Computed values

We ran HSE06 on MgCd3S4 (R3m, rhombohedral) and found that its calculated band gap is 2.45 eV.

We ran BEEF-vdW on Ti2InS (R3m) and found that its calculated band gap is 0.00 eV.

We ran PBEsol on SrCaSn2O6 (Imm2) and found that its calculated band gap is 2.13 eV.

When YSeO3F (P21/m, monoclinic) (+1.5% uniaxial strain along [100]) is calculated with HSE06, the calculated band gap is 5.49 eV.

When SrAl2O4 (Pnma, orthorhombic) (on the lattice of CaAl2O4) is calculated with MGGAC, the calculated band gap is 5.51 eV. In experiments on unstrained SrAl2O4 (P21), the optical gap is 6.5 eV (onset of fundamental absorption in VUV spectra).

We ran PBEsol on NaCl-type ScS and found that its calculated band gap is 0.00 eV. In the lab, ScS (Fm-3m) shows a band gap of 0 eV (metallic, no gap).

We ran LDA on NbCd3 (Pm-3m) (on the lattice of NbIr3) and found that its calculated band gap is 0.00 eV.

When Ba2BiBr (C2/m, monoclinic) is calculated with PBEsol, the calculated band gap is 0.68 eV.

When Ni2Ge (P63/mmc) is calculated with r2SCAN, the calculated band gap is 0.00 eV.

We ran r2SCAN on BeZn4S4Te (R3m) and found that its calculated band gap is 0.84 eV.

When CaLaGaSi (Amm2, orthorhombic) is calculated with HSE03, the calculated band gap is 0.00 eV.

When ZrSn2S3Se3 (P3m1, trigonal) (+0.75% uniaxial strain along [11-20]) is calculated with HSE06+D3(BJ), the calculated band gap is 1.24 eV.